Computed values

Crystal	Space group	System	Theory	Remark	Result	experiment
Mo2GaC	P-6m2	+2.25% shear strain between [1-100] and [11-20]	CHGNet 0.3.0 (machine-learned potential)	-	strain-induced change in total energy 0.497 meV atom⁻¹; shear component of the stress tensor 0.590 GPa	-
Cs3Na6SbAs2O12	I222, #23	-	r2SCAN meta-GGA	-	cell volume per atom 17 A^3/atom	-
rhombohedral S	R-3, #148	-	PET-OMAD-S+D3(BJ) (machine-learned potential)	-	cell volume per atom 20 A^3/atom	volume = 23.56 Å³/atom (183 K, diffraction)
ScInS2	R-3m, #166	-	HSE06 hybrid DFT	-	calculated direct band gap 2.202 eV	-
Ca2HfO4	I4/mmm, #139	under an applied pressure of 15 GPa	MACE-MPA-0+D3(BJ) (machine-learned potential)	-	K_0 206 GPa	-
Mg4RhPd2Ag	R-3m	-	PBEsol+DMFT	-	largest lasting magnetic moment of any d shell in the paramagnetic regime 0.052 μB; largest instantaneous d-shell magnetic moment 0.870 μB; mass enhancement factor 1.021	-
15R-ZnS	-	[1-100], [11-20] shear strain component = +2.25%	GGA-PBEsol	-	electron effective mass m* 0.17 m0	unstrained ZnS (phase not stated): electron mass = 0.28 m_e (at Γ)
RbFeF6	R-3m	-	GGA-PBEsol	doubtful	electron effective mass m* 5.37 m0	-